First-principles data

DFT (r2SCAN) run on FeMn₂SnTi₂ (space group P-3m1) finished: atomic volume = 15.3 Å³ per atom
DFT (r2SCAN) run on Fe₃PdSb₄ (space group P6₃/mmc) finished: atomic volume = 19.1 Å³ per atom
r²SCAN+U run on monoclinic O₃V₂ finished: atomic volume = 10.1 Å³ per atom; vs experiment: volume = 10.01 Å³/atom (diffraction)
r²SCAN+rVV10 run on C₂F₂Ge₅ (space group P-3m1) finished: atomic volume = 15.1 Å³ per atom
r²SCAN+rVV10 run on Ag₂GeRuS₅Si (space group Cc), spin-unpolarized finished: atomic volume = 18.2 Å³ per atom
DFT (r2SCAN) run on Al₄Cu₂MnNi (space group R-3m) finished: atomic volume = 14.9 Å³ per atom
r²SCAN+rVV10 run on Ga3CrTe6 (space group C2/m) finished: atomic volume = 30.0 Å³ per atom
r²SCAN+rVV10 run on F₆NaSb (space group R-3) finished: atomic volume = 14.0 Å³ per atom; vs experiment: F6NaSb (Fm-3m): volume = 17.13 Å³/atom (diffraction)
r²SCAN+rVV10 run on CoLa₂S₅Ti (space group P4mm) finished: atomic volume = 21.8 Å³ per atom
r²SCAN+rVV10 run on α-quartz GeO₂ (space group P3₁21) finished: atomic volume = 13.2 Å³ per atom; vs experiment: volume = 13.53 Å³/atom (diffraction)
DFT (r2SCAN) run on Cu₂Ge₂O₅ (space group Pnma) finished: atomic volume = 16.1 Å³ per atom
DFT (r2SCAN) run on ordered Sc₀.₇₅Ga₀.₂₅N (space group Pmn2₁) finished: atomic volume = 11.4 Å³ per atom
DFT (r2SCAN) run on C₂Os₂Re₂W (space group P6₃/mmc) finished: atomic volume = 11.9 Å³ per atom
r²SCAN+rVV10 run on ZnFeAl2Te6 (space group P2) finished: atomic volume = 29.0 Å³ per atom
DFT (r2SCAN) run on La₂Ni₅Sc₃ (space group P2₁/m) finished: atomic volume = 18.5 Å³ per atom
DFT (r2SCAN) run on B₂Ti₃Y₂ (space group P2/c) finished: atomic volume = 18.6 Å³ per atom
DFT (r2SCAN) run on AgF₄NO (space group P4/ncc) finished: atomic volume = 14.4 Å³ per atom
DFT (r2SCAN) run on BaTa₃Zn₅ (space group P-3m1) finished: atomic volume = 21.4 Å³ per atom
r²SCAN+rVV10 run on CuF₄Sc₂Te₂ (space group I4mm) finished: atomic volume = 20.6 Å³ per atom
DFT (r2SCAN) run on F₃InTa (space group P1) finished: atomic volume = 17.6 Å³ per atom
r²SCAN+rVV10 run on LaNbSe4 (space group P21/c) finished: atomic volume = 25.4 Å³ per atom
LAK run on ordered BaMg₁.₅Zn₀.₅P₂ (space group P-3m1) finished: atomic volume = 24.8 Å³ per atom
r²SCAN+U run on SrTiO2 (space group P4/mmm) finished: atomic volume = 15.4 Å³ per atom
DFT (r2SCAN) run on GaNi (space group P6/mmm) finished: atomic volume = 13.9 Å³ per atom; vs experiment: GaNi (Pm-3m): volume = 12.09 Å³/atom (diffraction)
DFT (r2SCAN) run on Al₂BaO₆Zr (space group P-1) finished: atomic volume = 14.1 Å³ per atom
DFT (r2SCAN) run on Ba₃InSb₄Y (space group P-1) finished: atomic volume = 38.6 Å³ per atom
DFT (r2SCAN) run on Br₂CaCl₄Gd₂NaO₅Y₃ (space group Cm) finished: atomic volume = 22.0 Å³ per atom
DFT (r2SCAN) run on Al₃Sc₂Zn (space group Fmmm) finished: atomic volume = 18.0 Å³ per atom
r²SCAN+rVV10 run on GaNbO₅Sb (space group Pbam) finished: atomic volume = 12.4 Å³ per atom
r²SCAN+rVV10 run on Nb₂S₄V (space group Pbcm) finished: atomic volume = 17.0 Å³ per atom
r²SCAN+rVV10 run on In2GeTe4 (space group P1) finished: atomic volume = 33.3 Å³ per atom
DFT (r2SCAN) run on ScNbO3 (space group P1) finished: atomic volume = 11.6 Å³ per atom